Computed values

Al3Ag, (111) film, about 9 Å thick
functional: GGA-PBEsol
lattice parameter a: 5.705 Å
average distance from each atom to its closest neighbor: 2.825 Å
thickness between the outermost atoms: 7.146 Å

spinel ZnCr2S4 (space group Fd-3m, no. 227)
functional: GGA-PBE
lattice parameter a: 10.03 Å
crystal density: 3.914 g cm⁻³
average distance from each atom to its closest neighbor: 2.370 Å
average nearest-neighbor distance around Zn (CN = 4): 2.356 Å
observed: a = 9.983 Å (cubic spinel, powder, 300 K, X-ray diffraction), density 4.045 g/cm³ (kalininite, spinel, natural mineral with minor Cu, V and Sb, calculated from X-ray cell)

Ag4OS (space group P-43m), F substituting for O, 1 in 4
functional: GGA-PBEsol
lattice parameter a: 5.045 Å
average distance from the dopant site to its 4 nearest neighbors: 2.220 Å
per-atom volume change ΔV/V0: 2.761 %

Si2CGe (space group P3m1, no. 156)
functional: GGA-PBE
lattice parameter a: 3.482 Å
cell length c: 17.84 Å

MnZnS2 (space group P3m1, no. 156), Sn at the Mn position (SnMn), 1 in every 9 substituted
functional: GGA-PBEsol
remark: not the ground state
lattice parameter a: 3.859 Å
cell length c: 6.406 Å
average distance from the dopant site to its 4 nearest neighbors: 2.694 Å
per-atom volume change ΔV/V0: 1.908 %

Ga2AlP2As (space group P3m1), Si substituting for As, 1 in 4
functional: r²SCAN
lattice parameter a: 3.892 Å
cell length c: 9.660 Å
average distance from the dopant site to its 4 nearest neighbors: 2.405 Å
per-atom volume change ΔV/V0: -0.148 %

BaAg2SnS4 (space group I222, no. 23), Bi at the Sn position (BiSn), 1 in every 4 substituted
functional: r²SCAN
lattice parameter a: 6.864 Å
cell parameter along the b axis: 7.251 Å
cell length c: 8.193 Å
average distance from the dopant site to its 4 nearest neighbors: 2.665 Å
per-atom volume change ΔV/V0: 0.424 %

ordered Sn0.5Ge1.5SiN4 (space group Pm, no. 6)
functional: GGA-PBE
lattice parameter a: 8.021 Å
cell parameter along the b axis: 3.101 Å
cell length c: 8.135 Å

PtTe (space group R-3m, no. 166), Ga at the Pt position (GaPt), 1 in every 14 substituted
functional: PBE+D3(BJ)
lattice parameter a: 3.979 Å
cell length c: 19.57 Å
average distance from the dopant site to its 6 nearest neighbors: 2.706 Å
per-atom volume change ΔV/V0: 0.157 %

BaCeO2F2 (space group R3m)
functional: GGA-PBE
lattice parameter a: 4.097 Å
cell length c: 20.81 Å
crystal density: 5.722 g cm⁻³
average distance from each atom to its closest neighbor: 2.353 Å
min. internuclear distance: 2.063 Å

Ag5HgSn2 (space group Pm)
functional: r²SCAN
lattice parameter a: 5.425 Å
cell parameter along the b axis: 4.770 Å
cell length c: 6.093 Å
∠(a, c) of the conventional cell: 90.19 deg

SrCd2P2 (space group C2/m, no. 12)
functional: GGA-PBEsol
lattice parameter a: 7.462 Å
cell parameter along the b axis: 4.310 Å
cell length c: 7.185 Å
crystal density: 5.380 g cm⁻³
average distance from each atom to its closest neighbor: 2.708 Å
average nearest-neighbor distance around Sr (CN = 6): 3.079 Å